Calculated properties

DFT-r2SCAN predicts that Ag5Cu (Pmmm) has a total EPC strength λ of 0.167 and a mean free path l<sub>e</sub> of conduction electrons at room temperature of 38.74 nm. DFT-HSE06 gives Co2NbSi2 (I4/mmm) (+0.8% biaxial strain in the (100) plane) a volume of 12.5 Å3/atom. SG4 gives AgTaWMo (Cmm2) a volume of 16.3 Å3/atom. DFT-PBEsol gives Pt<sub>2</sub>CdAl (P4/mmm) a lowest optical phonon frequency at Γ (imaginary shown as negative) of 71.27 cm⁻¹, a 300 K lattice-scattering resistivity in the basal plane of 5.733 μΩ cm, an e-ph resistivity at room temperature (I ∥ c) of 4.151 μΩ cm, a total EPC strength λ of 0.226 and a mean free path l<sub>e</sub> of conduction electrons at room temperature of 30.06 nm. PBEsol+DMFT gives TiTe (titanium monotelluride) (I4<sub>1</sub>md) (in the HfTe lattice) a calculated VBM–CBM gap of 0.00 eV. DFT-PBEsol predicts that TiNiSi (P4/nmm) has an electrical resistivity at 300 K of 33.1 μΩ cm. DFT-PBEsol predicts that ordered Ga<sub>0.5</sub>Al<sub>0.25</sub>In<sub>0.25</sub>As<sub>0.75</sub>Sb<sub>0.25</sub> (Cm) has a volume of 25.4 Å3/atom. PBEsol+D3(BJ) gives GaAl<sub>2</sub>P<sub>2</sub>As (I-4m2) (biaxial ε<sub>∥</sub> = +1.5%, (001) plane) a volume of 21.1 Å3/atom. DFT-HSE06 predicts that CaFeOS (P2<sub>1</sub>) (+2.4% biaxial strain parallel to (100), zero out-of-plane strain) has a highest zone-center phonon frequency of the computed cell of 562.7 cm⁻¹, a largest atomic spin magnetic moment of 3.358 μB, a strain energy of 10.46 meV per atom and an average in-plane normal stress (+ tensile, − compressive) of 3.754 GPa. DFT-PBEsol gives FrFeF6 (R-3m) (on the lattice of FrRuF6) (remark: doubtful: two programs disagree under PBEsol) a largest atomic spin magnetic moment of 2.244 μB. PET-OMat-S (machine-learned potential) gives SrCaCu2 (Amm2) a Voigt–Reuss–Hill shear modulus of 16.41 GPa, a modulus of elasticity (Hill average) of 41.85 GPa, a Hill-averaged Poisson ratio of 0.275, a v<sub>L</sub> (polycrystal) of 3.608 km/s, a v<sub>t</sub> (polycrystal) of 2.010 km/s and a θ<sub>D</sub> from the mean sound velocity of 224.8 K. SOGGA predicts that ZrGa<sub>2</sub> (Cmcm) has an enthalpy of formation of -0.53 eV per atom. PET-OMat-S (machine-learned potential) predicts that Ti<sub>6</sub>AgGe (P-6m2) has a bulk modulus B<sub>0</sub> of 117 GPa. DFT-PBEsol gives Cs<sub>5</sub>AuSOSe (P4mm) a conduction-band effective mass of 0.45 mₑ. DFT-HSE06 predicts that hexagonal Laves phase zirconium dialuminide has a density of states within about 0.4 eV of the Fermi energy of 0.269 states/eV per atom. DFT-r2SCAN gives Ag<sub>3</sub>GeS<sub>4</sub> (I-42m) a lattice constant a of 5.658 Å, a lattice parameter c of 11.18 Å, a crystallographic density D<sub>x</sub> of 4.865 g/cm³ and an average nearest-neighbor distance of 2.339 Å. HSE06+BSE gives Li2SiTeO6 (R3) a ground-state direct-exciton binding energy of 1.393 eV, a lowest bright exciton energy of 4.385 eV and a refractive index n at 589 nm with electron-hole interaction of 1.915. DFT-HSE06 predicts that velikite (Cu<sub>2</sub>HgSnS<sub>4</sub>) has a calculated min. direct gap of 0.809 eV. Experimentally, it has an optical gap of 0.9 eV (at an unstated temperature). DFT-r2SCAN predicts that CoPdPt2Ni4Ge2Si2 (I4mm) has a crystallographic density D<sub>x</sub> of 10.83 g/cm³, an average nearest-neighbor distance of 2.320 Å, a lattice constant a of 4.991 Å, a lattice parameter c of 12.21 Å, a mean bond length at the Pd site for 13-fold coordination of 2.803 Å and a mean bond length at the Co site for 13-fold coordination of 2.793 Å. MACE-MPA-0 (machine-learned potential) predicts that ordered Ba<sub>0.5</sub>Sr<sub>0.5</sub>In<sub>0.25</sub>Ga<sub>0.75</sub>Al (I4mm) (under +4.5% shear between [110] and [001]) (remark: without LO-TO splitting) has a top zone-centre optical mode of 226 cm⁻¹. TASK predicts that ScTaO4 (I41/a) (remark: doubtful) has a hole eff. mass (directional harmonic avg.) of 1.901 mₑ. DFT-PBEsol predicts that Zr<sub>5</sub>NbN<sub>6</sub> (P-6m2) has an enthalpy of formation of -1.78 eV per atom. DFT-r2SCAN gives Al<sub>6</sub>P<sub>3</sub>As<sub>2</sub>Sb (P-4m2) a conduction-band effective mass of 0.29 mₑ. DFT-HSE06 predicts that Al<sub>2</sub>B<sub>3</sub>N<sub>5</sub> (I-4m2) (pressure: 2.5 GPa) has a lattice constant a of 2.725 Å, a lattice parameter c of 20.00 Å, a crystallographic density D<sub>x</sub> of 3.498 g/cm³, an average nearest-neighbor distance of 1.672 Å, a min. Al–1NN distance of 1.811 Å and a longest Al–neighbour distance in the first coordination sphere of 1.820 Å. DFT-PBEsol predicts that Sc<sub>4</sub>Mn<sub>5</sub>RuSn<sub>2</sub> (C2/m) has a volume of 15.5 Å3/atom. SevenNet-l3i5 (machine-learned potential) gives ordered CuGaSe<sub>1.5</sub>Te<sub>0.5</sub> (C2) (under +1.2% shear between [100] and [010]) a strain energy of 0.330 meV per atom and a stress in shear of 0.368 GPa. DFT-PBEsol gives AgAl<sub>7</sub> (Pmmm) an electrical resistivity at 300 K of 5.4 μΩ cm. DFT-PBEsol gives Nb<sub>2</sub>WAl<sub>3</sub> (R-3m) an enthalpy of formation of -0.17 eV per atom. MACE-MPA-0 (machine-learned potential) gives Cu5Au (P2/m) a volume of 13.1 Å3/atom. MACE-MPA-0 (machine-learned potential) predicts that Li<sub>2</sub>KInCl<sub>6</sub> (R-3) (remark: without LO-TO splitting) has a top zone-centre optical mode of 309 cm⁻¹. DFT-r2SCAN predicts that Ag2HfP2 (P-3m1) has a volume of 18.4 Å3/atom. optB88-vdW gives NiAs-type niobium monosulfide (remark: without LO-TO splitting) a top zone-centre optical mode of 373 cm⁻¹.